How well do first-principles methods describe Mg7(HPO4)4(PO4)2 (P-1)?

Volume: calculated: r2SCAN 10.15 Å³/atom | measured: 10.16 Å³/atom (296 K, diffraction)